First-principles data

In experiments on GeS (orthorhombic (GeS-type, Pnma)), the ionisation energy is 5.7 eV (photoemission). A sheet of orthorhombic GeS (space group Pnma) (1 layer) was studied in DFT (LDA), where its ionization potential equals 5.20 eV.

Within AM05, triclinic AlGa2As2Sb (space group No. 1) is found to have a CBM effective mass of 0.04 m_0.

orthorhombic VPtNi (space group No. 47) was studied in DFT-r2SCAN (remark: doubtful: it includes the strain energy of another functional's geometry), where its formation energy from the elements equals -0.44 eV per atom.

Sn2Si9Ge (space group Fmm2) was studied in PET-MAD-S 1.6 (machine-learned potential), where its incompressibility equals 71 GPa.

monoclinic CsRb3Ba4I12 (space group No. 6) was studied in DFT-PBEsol, where its formation energy from the elements equals -1.89 eV per atom.

orthorhombic TaTiRu2(100) surface (space group No. 51) (d_slab = 8.8 Å) was studied in DFT (LDA) (remark: doubtful: it includes the strain energy of another functional's geometry), where its surface formation energy equals 2.58 J/m2.

Within DFT-r2SCAN, Zn substituting for Ga in Ag2Ga2TeSe3 (space group Fmm2) (1 in 8) is found to have a cell parameter a of 7.895 Å, a lattice constant b of 8.233 Å, a lattice parameter c of 12.83 Å, a ⟨d⟩ from the doped site to its 4 NNs of 2.505 Å and a relative variation of the volume per atom of -0.503 %.

A neutral sulfur-on-selenium antisite defect (site 4 of 5) in trigonal Ti2ZrSSe5 (space group No. 156) (calculated in a cell of 36 atoms) was studied in DFT (LDA), where its density of states within about 0.4 eV of the Fermi energy equals 0.272 states/eV per atom.